First-principles data

Within HSE06, the Nb_{Al}^{×} defect in Hf2NbAl (No. 123) (32-site supercell) is found to have a DOS within ~0.4 eV of E_F of 0.797 states/eV per atom.

Within HISS, the Ta_{Ag} defect in Ti2Ag (No. 139) (1-in-9 replacement) is found to have a DOS within ~0.4 eV of E_F of 0.378 states/eV per atom.

The Zr_{Ca} defect in Ca2Pd4Ge3Si (No. 21) (1-in-6 replacement) was studied in HSE06, where its DOS within ~0.4 eV of E_F equals 0.354 states/eV per atom.

The V_{Ti}^{×} defect in TiCoAl4 (No. 38) (36-site supercell) was studied in HISS, where its DOS within ~0.4 eV of E_F equals 0.343 states/eV per atom.

Within r²SCAN, hcp Co (P63/mmc) is found to have a DOS within ~0.4 eV of E_F of 0.832 states/eV per atom, a spin polarisation near the Fermi level of -67.20 % and a maximum site-projected spin moment of 1.795 μB. Measurements on it find an ordered moment of 1.71 μB (powder, for Co).

Within PBEsol, the Pt_{Cu}^{×} defect (site 2 of 3) in Pt6AuCu5 (No. 71) (36-site supercell) is found to have a DOS within ~0.4 eV of E_F of 1.004 states/eV per atom.

Fe4CoNi11 (No. 123) was studied in HSE06, where its DOS within ~0.4 eV of E_F equals 0.208 states/eV per atom, its spin polarisation near the Fermi level equals -13.93 % and its maximum site-projected spin moment equals 3.524 μB.

Pd3Tl2S2 (No. 166) was studied in optB88-vdW, where its DOS within ~0.4 eV of E_F equals 0.542 states/eV per atom.

Within AM05, the Ag_{Ru} defect in RuB (ruthenium monoboride) (No. 187) (1-in-18 replacement) is found to have a DOS within ~0.4 eV of E_F of 0.356 states/eV per atom.

Within MS-B86bl, the Hf_{Sn} defect in NiAs-type PtSn (1-in-16 replacement) is found to have a DOS within ~0.4 eV of E_F of 0.347 states/eV per atom.

Within PBEsol, the C_{i}^{×} defect in Fe3Co4 (No. 139) (35-site supercell) is found to have a DOS within ~0.4 eV of E_F of 0.829 states/eV per atom, a spin polarisation near the Fermi level of -52.95 %, a net magnetic moment of the simulation cell (spin only) of 71.05 μB and a maximum site-projected spin moment of 2.736 μB.

Within HSE06, a neutral In vacancy (site 4 of 5) in In5Ga2As2Sb5 (R3m) (42-atom cell) is found to have a DOS within ~0.4 eV of E_F of 0.177 states/eV per atom.

HfZr2TaSe8 (No. 12) was studied in LDA, where its DOS within ~0.4 eV of E_F equals 0.326 states/eV per atom.

Within PBEsol, Ge substituting for Sb (next to 6 Zr) in HfZrBiSb (P-3m1) (1 in 8) is found to have a DOS within ~0.4 eV of E_F of 0.390 states/eV per atom.

Within LDA, the Cu_{i}^{×} defect in BaCu2Si (No. 59) (32-site supercell) is found to have a DOS within ~0.4 eV of E_F of 0.440 states/eV per atom.

Within HSE06, the As_{Si} defect (site 1 of 3) in Sr4GaSi3 (No. 25) (1-in-12 replacement) is found to have a DOS within ~0.4 eV of E_F of 0.293 states/eV per atom.

Within r²SCAN, the O_{S} defect (3-fold site) in Ir3S8 (No. 148) (1-in-24 replacement) is found to have a DOS within ~0.4 eV of E_F of 0.216 states/eV per atom.

Within r²SCAN, the Rh_{Au}^{×} defect in RhAuCu2 (No. 123) (32-site supercell) is found to have a DOS within ~0.4 eV of E_F of 1.021 states/eV per atom.

Within optB86b-vdW, CaCo2B2N (No. 139) is found to have a DOS within ~0.4 eV of E_F of 0.671 states/eV per atom, a spin polarisation near the Fermi level of -26.89 % and a maximum site-projected spin moment of 0.290 μB.

Within r²SCAN, a neutral Pd-on-Zn antisite (next to 4 Pd and 4 Zn) in TiPdZn2 (F-43m) (32-atom cell) is found to have a DOS within ~0.4 eV of E_F of 0.534 states/eV per atom.

The V_{Sr}^{×} defect in SrLaGe4 (No. 119) (30-site supercell) was studied in r²SCAN, where its DOS within ~0.4 eV of E_F equals 0.305 states/eV per atom.

V7Ir (I4/mmm) was studied in HSE06, where its DOS within ~0.4 eV of E_F equals 0.741 states/eV per atom.

A neutral V vacancy in ZrVPt6 (P4/mmm) (32-atom cell) was studied in PBEsol, where its DOS within ~0.4 eV of E_F equals 0.745 states/eV per atom, its spin polarisation near the Fermi level equals 29.16 %, its net magnetic moment of the simulation cell (spin only) equals 1.353 μB and its maximum site-projected spin moment equals 0.794 μB.

Within vdW-DF2, Y9Al3SO2 (P-3m1) is found to have a DOS within ~0.4 eV of E_F of 0.710 states/eV per atom and a mixing enthalpy with respect to Pm-3m Y3AlO and Pm-3m Y3AlS of 6.604 meV atom⁻¹.